First-principles data

Compound & Space group & Theory & Result & lab value \\
\hline
ScB3O6 & Ibam & HSE06 & calculated direct band gap 5.86 eV & - \\
GaAlTe3 & Cc & HSE06 & calculated direct band gap 1.83 eV; mass density 4.94 g/cm^3; energy relative to competing phases 11 meV per atom & - \\
CuIn3P2S2 & P-4m2 & HSE06 & calculated direct band gap 1.06 eV; calculated SOC-corrected band gap 1.06 eV & - \\
Ruddlesden–Popper Sr4Ti3O10 & - & r2SCANh & calculated direct band gap 3.46 eV; calculated SOC-corrected band gap 3.12 eV; mass density 5.10 g/cm^3; energy relative to competing phases -1 meV per atom & Sr4Ti3O10 (I4/mmm): band gap 3.39 eV (film, 49.3 nm, in the basal plane, ellipsometry and reflectivity) \\
Ti3W2O12 & Pbcn & HSE06 & calculated direct band gap 3.87 eV; mass density 4.18 g/cm^3; energy relative to competing phases 77 meV per atom & - \\
Zn2Sn3O8 & C2/m & HSE06 & calculated direct band gap 3.25 eV; calculated SOC-corrected band gap 3.13 eV & - \\
MgB2O4 & C2/c & HSEsol & calculated direct band gap 9.10 eV; mass density 3.40 g/cm^3; energy relative to competing phases 16 meV per atom & - \\
α-SnSe & Pnma & HSE06 & calculated direct band gap 1.30 eV & smallest direct gap 1.2 eV (orthorhombic, 300 K) \\
AuSCl & P-1 & HSE06+D3 & calculated direct band gap 1.42 eV; mass density 6.33 g/cm^3; energy relative to competing phases 2 meV per atom & - \\
La2CoGaO6 & C2/m & HSE06 & calculated direct band gap 3.68 eV & - \\
CuCdGaS3 & Cm & HSE06 & calculated direct band gap 1.41 eV; mass density 4.51 g/cm^3; energy relative to competing phases 29 meV per atom & - \\
ordered Sr0.2Ca0.8O & C2/m & r2SCAN0 & calculated direct band gap 6.57 eV; mass density 3.80 g/cm^3; energy relative to competing phases 21 meV per atom & - \\
Hf3TiO8 & I-42m & HSE06 & calculated direct band gap 5.33 eV; calculated SOC-corrected band gap 5.15 eV & - \\
ordered MgSe0.75S0.25 & Pmm2 & r2SCAN+rVV10 & calculated direct band gap 3.34 eV & - \\
MgNbBr6 & P-31c & HSE06 & calculated direct band gap 1.42 eV & - \\
GaAlSb2 & R3m & HSE06 & calculated direct band gap 0.99 eV & - \\